LiZr5P6 (C2/m) by DFT (r2SCAN) -> wavelength at the reflectance minimum 670 nm, dip reflectivity R_dip 37 %
Ti-Cr-Pt compound TiCrPt₆ (P4/mmm) by DFT (r2SCAN) -> unscreened Drude plasma frequency ħω_p 3.98 eV, lowest principal unscreened plasma frequency 3.72 eV, plasmonic figure of merit −ε′/ε″ at 633 nm 0.03, solar absorptivity of the opaque material 36 %, luminous transmittance T_lum for a 10 nm thin film 12 %, hyperbolic bandwidth 0.00 eV
Ca4YPd5 (P4/mmm) by DFT (r2SCAN) -> ⟨q_Bader⟩(Ca) 1.34 e, ⟨q_Bader⟩(Y) 1.67 e, ⟨q_Bader⟩(Pd) -1.40 e
potassium strontium cadmium bromide (KSrCdBr₅) (C2/c) by r2SCAN+rVV10 -> number of 3p electrons per potassium atom in filled states 6.0, potassium 3p band centre (filled states only, valence band top at zero) -11.92 eV, number of 4d electrons per cadmium atom in filled states 10, cadmium 4d band centre (filled states only, valence band top at zero) -6.97 eV, number of 4p electrons per bromine atom in filled states 5.7, bromine 4p band centre (filled states only, valence band top at zero) -1.04 eV
orthorhombic YFeO₃ (Pnma) by r2SCAN+U -> electric field gradient Vzz at Y -7.85 ×10²¹ V/m², asymmetry parameter of the electric field gradient at Y 0.45, electric field gradient Vzz at Fe 1.40 ×10²¹ V/m², asymmetry parameter of the electric field gradient at Fe 0.76
Na₆OBr₄ (R3̄c) by DFT (r2SCAN) -> mean Bader basin volume V_Bader of Na 9.7 Å^3, mean Bader basin volume V_Bader of O 20.1 Å^3, mean Bader basin volume V_Bader of Br 45.5 Å^3
Rh3AgZn4 (P4/mmm) by DFT (r2SCAN) -> number of 4d electrons per rhodium atom in filled states 8.8, occupied Rh 4d band centre relative to EF -2.06 eV, number of 4d electrons per silver atom in filled states 9.9, occupied Ag 4d band centre relative to EF -5.41 eV, number of 3d electrons per zinc atom in filled states 10, occupied Zn 3d band centre relative to EF -7.03 eV
Sr2Re6S11 (R-3c) by DFT (r2SCAN) -> effective hole mass parallel to the ab plane 1.2 m_0, mh* along c 1.3 m_0
Hf-Zr-Pt-Al compound HfZrPt₄Al₂ (P6̄m2) by DFT (r2SCAN) -> V/N 17.0 Å³/atom
C₂HCsN₈ (Pc) by r2SCAN+rVV10 -> energy above the hull (EAH) 217 meV atom⁻¹, cohesion energy 4.73 eV/atom, density 2.80 g/cm3
Nb₃P₆TeO₂₄ (R3) by DFT (r2SCAN) -> me* (DOS) 5.9 m_0, NC (300 K) 3.6e+20 cm^-3, gap to the next-higher conduction band in the same spin channel 0.02 eV, energy separation to the opposite-spin conduction band minimum 0.12 eV, hole effective mass 13 m_0, hole DOS mass mdh 8.4 m_0
BaCoIO6 (P312) by DFT (r2SCAN) -> closest I–O contact distance 1.90 Å, closest Co–O contact distance 1.91 Å, closest Ba–O contact distance 2.67 Å
Ta-Pt compound TaPt₂ (I4/mmm) by DFT (r2SCAN) -> modulus of rigidity 81.9 GPa, elastic modulus (E) 223 GPa, negative ratio of transverse to axial strain 0.36, density 19.6 g/cm3, bulk modulus B 271 GPa, universal anisotropy index A^U 3.6
Ag2NiF5 (Pbam) by r2SCAN+U -> electronic DOS at the Fermi energy 0.17 per eV per atom
Au-Ga compound Au₄Ga (Cmmm) by DFT (r2SCAN) -> calculated band gap 0.00 eV
NaPr(SeO₄)₂ (P1̄) by DFT (r2SCAN) -> second-order elastic constant C45 5.6 GPa, second-order elastic constant C46 0.0 GPa, second-order elastic constant C56 -2.5 GPa
Ca-Ir-Al compound Ca₂Ir₇Al₁₂ (P6̄) by DFT (r2SCAN) -> closest Ir–Al contact distance 2.45 Å, closest Ca–Al contact distance 3.08 Å
BaCrN3 (Cmcm) by hybrid DFT (HSE06) -> calculated band gap 0.00 eV
thulium sulfide (Tm₅S₇) (C2/m) by DFT (r2SCAN) -> unscreened Drude plasma frequency ħω_p 2.27 eV, lowest principal unscreened plasma frequency 0.99 eV, ħω of the lowest plasmon 1.28 eV, optical transparency window width ΔE above the plasmon 0.16 eV, solar absorptivity of the opaque material 77 %, luminous transmittance T_lum for a 10 nm thin film 87 %
sodium lithium scandium selenide (Na₂LiSc₃Se₆) (C2/m) by r2SCAN shifted to the HSE06 gap -> calculated optical absorption onset relative to Eg 0.74 eV, optical absorption edge at 10 μm⁻¹ (direct transitions only) 3.02 eV, direct absorption coefficient at 589 nm 0.00 per μm, maximum theoretical PV efficiency for a 0.5-micrometer-thick absorber (direct absorption only) 4.1 %
nickel gold sulfide (NiAuS₂) (R3̄m) by hybrid DFT (HSE06) -> calculated band gap 0.00 eV
potassium lithium copper fluoride (KLi₄Cu₃F₁₂) (Im3̄) by DFT (r2SCAN) -> V/N 10.3 Å³/atom
SrMg2Sn2 (P21/m) by DFT (r2SCAN) -> real part of the dielectric function at 633 nm 14, Im(ε) at 633 nm 18
CuCoBr4 (I-4) by r2SCAN+U+rVV10 -> Curie point temperature 21 K, T_MFA 29 K, paramagnetic Curie temperature θp -21 K, bandwidth of spin-wave excitations 29 meV, magnon stiffness constant D 40 meV Å², micromagnetic exchange constant 0.19 pJ/m
VSbO₄ (Pnna) by DFT (r2SCAN) -> electric field gradient Vzz at V -3.75 ×10²¹ V/m², asymmetry parameter of the electric field gradient at V 0.06, V NQCC (absolute value) 4.72 MHz, maximum vanadium nuclear quadrupole resonance (NQR) frequency 1.01 MHz, electric field gradient Vzz at Sb -32.3 ×10²¹ V/m², asymmetry parameter of the electric field gradient at Sb 0.30
Ca-Mg-Rh compound Ca₂Mg₃Rh₂ (C2/m) by DFT (r2SCAN) -> Ca 3d projected DOS at the Fermi level (states/eV per Ca atom) 0.37, Rh 4d projected DOS at the Fermi level (states/eV per Rh atom) 0.43
Sc-Co-Pt compound Sc₄Co₃Pt (Pmmm) by DFT (r2SCAN) -> number of 3d electrons per scandium atom in filled states 2.0, occupied Sc 3d band centre relative to EF -1.93 eV, number of 3d electrons per cobalt atom in filled states 7.9, occupied Co 3d band centre relative to EF -1.74 eV, number of 5d electrons per platinum atom in filled states 9.0, occupied Pt 5d band centre relative to EF -3.92 eV
La2YSe3 (Fddd) by r2SCAN+rVV10 -> V/N 26.6 Å³/atom
potassium sodium hydride (KNa₅H₆) (C2/m) by DFT (r2SCAN) -> formation energy -0.27 eV/atom
zinc-blende MnTe by r2SCAN+rVV10 -> bandgap pressure coefficient αP -51.2 meV/GPa, calculated dE_g/d ln V 2.16 eV, calculated aV (lowest direct gap) 2.16 eV, d ln M/d ln V 0.22, bulk modulus B 42.2 GPa [experiment: MnTe (F-43m): bulk modulus 37 GPa (film, from Brillouin-scattering elastic constants)]
BaCeNiSe4 (P21/m) by r2SCAN+rVV10 -> number of 5p electrons per barium atom in filled states 6.0, occupied Ba 5p band centre relative to EF -12.98 eV, number of 5d electrons per cerium atom in filled states 2.0, number of 4f electrons per cerium atom in filled states 1.2, occupied Ce 4f band centre relative to EF -0.53 eV, number of 3d electrons per nickel atom in filled states 8.6
rubidium silver bismuth bromide (RbAg₂BiBr₆) (R3) by r2SCAN+rVV10 -> V/N 31.9 Å³/atom